Simulation summary

Within PBEsol, Ge3Si3N8 (space group R3) (under uniaxial strain of -1.5% in the [0001] direction) is found to have a mean lateral strain ε_lat of 0.307 %.

the calcium titanium tin oxide Ca2TiSnO6 (space group P4/mmm) was studied in SevenNet-l3i5 (machine-learned potential) (remark: without LO-TO splitting), where its ω_max(Γ) equals 788 cm-1.

Within PBE, the yttrium indium oxide YInO3 (space group R32) (remark: without LO-TO splitting) is found to have an ω_max(Γ) of 560 cm-1. As measured, YInO3 (P63cm) has a highest zone-centre phonon of 611 cm⁻¹ (powder, 295 K, Raman).

LaPt5 (space group P6/mmm) (+3% biaxial strain in the (0001) plane) was studied in PBEsol, where its unit-cell parameter a equals 5.544 Å, its c equals 4.286 Å, its crystallographic density Dx equals 16.22 g/cc, its ⟨dNN⟩ equals 2.762 Å, its minimum first-shell coordination distance d_min of Pt equals 2.675 Å and its maximum distance from Pt to its first-shell neighbors equals 2.772 Å. As measured, unstrained LaPt5 (P6/mmm) has a = 5.393, c = 4.388 Å.

Within PBE, the potassium scandium hafnium oxide KScHf2O6 (space group Pmm2) is found to have an E_form of -3.13 eV per atom.

Within MACE-MPA-0 (machine-learned potential), Ba2In2O5 (space group Pmm2) is found to have a ΔE relative to Ima2 of 59.41 meV/atom.

Within r2SCAN, cubic perovskite CsCdF3 ((001) biaxial strain, ε = -1%) is found to have a crystallographic density Dx of 5.629 g/cc, a ⟨dNN⟩ of 2.413 Å, a minimum first-shell coordination distance d_min of Cd of 2.221 Å, a maximum distance from Cd to its first-shell neighbors of 2.259 Å and a strain component in the direction normal to (001) of 0.682 %. Measurements on unstrained CsCdF3 (perovskite (cubic), Pm-3m) find a density of 5.639 g/cm³ (298 K, X-ray).

Within Stillinger-Weber (force field), the cadmium zinc sulfide Cd3ZnS4 (space group Pm) ((001) biaxial strain, ε = -1%) is found to have an E(ε) − E(0) of 2.043 meV/atom and an average in-plane stress (tensile positive) of -1.400 GPa.

Fe4Ni3 intermetallic (space group Immm) ((001) biaxial strain, ε = -1.2%) was studied in MEAM (force field), where its average volume per atom equals 11.4 A^3/atom.

Within r2SCAN, the indium aluminum oxide In3AlO6 (space group R3) (remark: doubtful: it includes the strain energy of another functional's geometry) is found to have an E_form of -2.14 eV per atom.

Within MEAM (force field), 21R-SiC (under biaxial strain of +1.6% in the (10-10) plane, other dimensions fixed) is found to have an E(ε) − E(0) of 8.923 meV/atom and an average in-plane stress (tensile positive) of 8.360 GPa.

Within PBE, rock-salt TiN (space group Fm-3m) is found to have an average volume per atom of 9.7 A^3/atom. In experiments on it, the volume is 9.49 Å³/atom (diffraction).

Within PBE, the barium iron tantalum oxide Ba2FeTaO6 (space group Fm-3m) (remark: doubtful: the gap is so narrow that the bands may be inverted) is found to have a conduction-band effective mass of 0.73 m_e.

GaAl6P7 (space group R3m) (+3% uniaxial strain along [1-100]) was studied in PBEsol, where its c equals 65.88 Å, its crystallographic density Dx equals 2.567 g/cc, its ⟨dNN⟩ equals 2.369 Å, its minimum first-shell coordination distance d_min of P equals 2.362 Å, its maximum distance from P to its first-shell neighbors equals 2.399 Å and its mean lateral strain ε_lat equals -0.752 %.

Sn2Ge5Si (space group Aem2) was studied in PBE+D3, where its average volume per atom equals 26.5 A^3/atom.

Within WC, the gallium antimonide GaSb (space group I-4m2) is found to have a DOS within ~0.2 eV of EF of 0.407 states/eV per atom and a Fermi velocity averaged over the Fermi surface of 11.79 10⁵ m/s.

Nb3Mo3CoAg intermetallic (space group R3) was studied in PBEsol, where its total magnetic moment per atom equals 0.17 Bohr magnetons per atom.

Within r2SCAN, the indium aluminum oxide InAlO3 (space group R3c) is found to have a C13 of 93.63 GPa, a C33 of 269.8 GPa, a C44 of 98.47 GPa, a Poisson's ratio (Voigt–Reuss–Hill average) of 0.261, a longitudinal sound speed in the polycrystalline material of 7.355 km/s and a shear sound speed (polycrystalline) of 4.181 km/s.

MgSn3 intermetallic (space group Cmmm) was studied in PBEsol, where its crystallographic density Dx equals 6.311 g/cc, its ⟨dNN⟩ equals 3.230 Å, its unit-cell parameter a equals 6.620 Å, its cell length b equals 8.545 Å, its c equals 3.539 Å and its mean distance between the tin site and the 12 closest atoms equals 3.295 Å.

Within rSCAN, Sn3SiO8 (space group Immm) ((001) biaxial strain, ε = +1.5%) is found to have a conduction-band effective mass of 0.23 m_e.

Within SevenNet-0 (machine-learned potential), FeSbI (space group Pmn2_1) (remark: doubtful: it relaxed to a cell whose proportions differ from the given one's by over 8%) is found to have a shear modulus (VRH average) of 32.76 GPa, a VRH-averaged elastic modulus E of 82.15 GPa, a Poisson's ratio (Voigt–Reuss–Hill average) of 0.254, a longitudinal sound speed in the polycrystalline material of 3.645 km/s, a shear sound speed (polycrystalline) of 2.093 km/s and an elastic Debye temperature θD of 245.0 K.

Sc7InN8 (space group P2/m) was studied in PBE, where its E_form equals -1.62 eV per atom.

the iridium vanadium oxide IrV3O6 (space group R3m) ((0001) biaxial strain, ε = +3%) was studied in PBE, where its DOS within ~0.2 eV of EF equals 0.676 states/eV per atom, its E(ε) − E(0) equals 21.59 meV/atom and its average in-plane stress (tensile positive) equals 5.846 GPa.

LiPdSn2 intermetallic (space group Fm-3m) (with the lattice vectors of LiPdGa2) was studied in PBEsol (remark: without LO-TO splitting), where its ω_max(Γ) equals 403 cm-1.

the titanium yttrium aluminum oxide TiYAl2O6 (space group Imm2) was studied in PBE, where its elastic Debye temperature θD equals 605.1 K.

AgNi intermetallic (space group P4/mmm) (under uniaxial strain of -2.4% in the [001] direction) was studied in LDA (VWN), where its total magnetic moment per atom equals 0.13 Bohr magnetons per atom.

Within PBE, ZrGeSi2O8 (space group P2/m) is found to have a minimum first-shell coordination distance d_min of Si of 1.800 Å and a maximum distance from Si to its first-shell neighbors of 1.856 Å.

tetragonal CaTiO3 (under biaxial strain of +2.4% in the (001) plane, other dimensions fixed) was studied in GLLB-SC, where its calculated Eg equals 4.16 eV. In experiments on unstrained CaTiO3 (Pnma), the band gap is 3.62 eV.

Within revPBE, NiPd2Zn intermetallic (space group P4/mmm) (with the lattice vectors of NiCu2Zn) is found to have a calculated Eg of 0.00 eV.

Within LDA, SnPbSSe (space group Pm) is found to have a wavenumber of the lowest-lying optical phonon at the Brillouin zone centre (negative if imaginary) of 29.13 cm-1.

Within r2SCAN0, Ga3PAs2 (space group Imm2) is found to have a calculated Eg of 2.75 eV.

Within PBE+D3(BJ), As4P3Cl3 (space group Pc) is found to have a wavenumber of the lowest-lying optical phonon at the Brillouin zone centre (negative if imaginary) of 22.78 cm-1.